Benchmark for GdGa2 (P6/mmm)

Lattice constant a. Calculations give 4.188 Å with DFT (PBEsol). Measurements give 4.221 Å (AlB2 type, X-ray diffraction) and 4.223 Å (diffraction).